PBE+D3(BJ) run on Mg1 O2 Sn1 (space group P4mm) finished: average volume per atom = 17.1 Å3/atom
PBE+D3(BJ) run on Nb1 Re1 S2 Se2 (space group P-6m2), (0001) biaxial strain, ε = -3% finished: average volume per atom = 18.1 Å3/atom
PBE run on Cu2 Ni1 Sn1 (space group Pmmn) finished: D(E) averaged from about 0.2 eV below to about 0.2 eV above EF = 0.464 states/eV per atom
SevenNet-0+D3(BJ) (machine-learned potential) run on AgNbO3 (space group Fd-3m) finished: average volume per atom = 14.4 Å3/atom [lab value: AgNbO3 (Pbcm): volume = 12.15 Å³/atom (292 K, diffraction)]
rSCAN run on Al1 Sc1 (space group Fd-3m) finished: average band velocity magnitude at EF = 3.267 10⁵ m/s
r²SCAN run on Ti2C (dititanium carbide) (space group Fd-3m) finished: bulk modulus = 149 GPa
HSE06@PBE run on CsAg3O2 (space group P-3m1), -1.6% biaxial strain in the (0001) plane finished: calculated Eg (direct) = 2.613 eV
PET-OMAD-S (machine-learned potential) run on Bi1 Tl1 (space group Pm-3m), under an applied pressure of 0.5 GPa finished: average volume per atom = 29.1 Å3/atom
PBE run on BeSO4 (beryllium sulfate) (space group F-43m) finished: calculated VBM–CBM gap = 6.11 eV
LDA run on Al3 Ga1 In1 N5 (space group R3m) finished: density ρ = 6.110 g/cm3, average nearest-neighbor distance = 2.062 angstrom, a = 2.946 angstrom, c-axis lattice parameter = 36.40 angstrom, average nearest-neighbor distance at the 6-coordinate Al site = 2.041 angstrom
Stillinger-Weber (force field) run on Cd4 S3 Te1 (space group P3m1), (0001) biaxial strain, ε = -3.6% finished: energy relative to the unstrained structure = 29.37 meV atom⁻¹, average in-plane stress (σxx + σyy)/2 (tensile > 0) = -5.287 GPa
revPBE run on Co2 O4 Pd1 Pt1 (space group C2/m) (remark: doubtful: it includes the strain energy of another functional's geometry) finished: formation energy per atom = -0.71 eV atom⁻¹